First-principles data

[WC] Ga6Se3Te2S, neutral Se vacancy (site 2 of 2) in a sheet, 36-atom cell (remark: doubtful): ionisation energy = 5.38 eV
[r2SCAN+rVV10] Ge1 S2 Sb2 Te2 [R3m], two-dimensional crystal, 2-layer-thick film (remark: doubtful): ionisation energy = 6.28 eV
[PBE+D3(BJ)] Sn2S3Se [Pm], sheet, 2 layers (remark: doubtful): ionisation energy = 6.41 eV
[WC] O6 Pb1 Sb2 [P-31m], (11-20) surface, 8.1 Å slab: ionisation energy = 7.01 eV
[HSE06@PBE] GeSi5 [P3m1], (11-20) surface, 3.9 Å film, hydrogen-capped: ionisation energy = 5.52 eV
[DFT-PBE] Pb2 S1 Se1 [R-3m], (11-20) surface, 4.2 Å slab: ionisation energy = 4.78 eV
[DFT-PBEsol] wurtzite ZnO, (10-10) surface, 11.4 Å slab: ionisation energy = 5.90 eV; vs experimental value: ionisation energy 7.82 eV ((10-10) face)
[DFT-PBEsol] Hf1 O7 Si1 Y2 [Cm], (010) surface, 4.6 Å slab: ionisation energy = 4.83 eV
[hybrid DFT (HSE06)] scandium gallium nitride (ScGaN2) [P3m1], (11-20) surface, 10.2 Å slab: ionisation energy = 5.00 eV
[PBE+D3] GaAl5N6 [P31m], (10-10) surface, 14.1 Å film: ionisation energy = 5.86 eV
[DFT-PBE] Sc4SSe3Te2, sheet: ionisation energy = 5.46 eV
[PBE0@PBE] Bi4 Ge1 Sn1 Te8 [Cm], two-dimensional crystal, number of layers: 1 (remark: doubtful): ionisation energy = 5.55 eV
[HSE06@PBE] rubidium thallium telluride (RbTlTe) [Pnma], (010) surface, 7.7 Å slab: ionisation energy = 4.18 eV
[r2SCAN+D4] potassium iodide (KI), slab cut parallel to the (001) plane, roughly 10 Å in thickness, outermost K sites occupied by Rb: ionisation energy = 5.69 eV
[DFT-PBEsol] wurtzite CdTe [P63mc], (11-20) surface, 4.7 Å film: ionisation energy = 5.63 eV; vs experimental value: CdTe (phase not stated): ionisation energy 5.78 eV (p-type, quoted as hole affinity)
[DFT-PBE] As1 Au1 Ga1 P1 [R3m], (11-20) surface, 7.8 Å slab: ionisation energy = 4.65 eV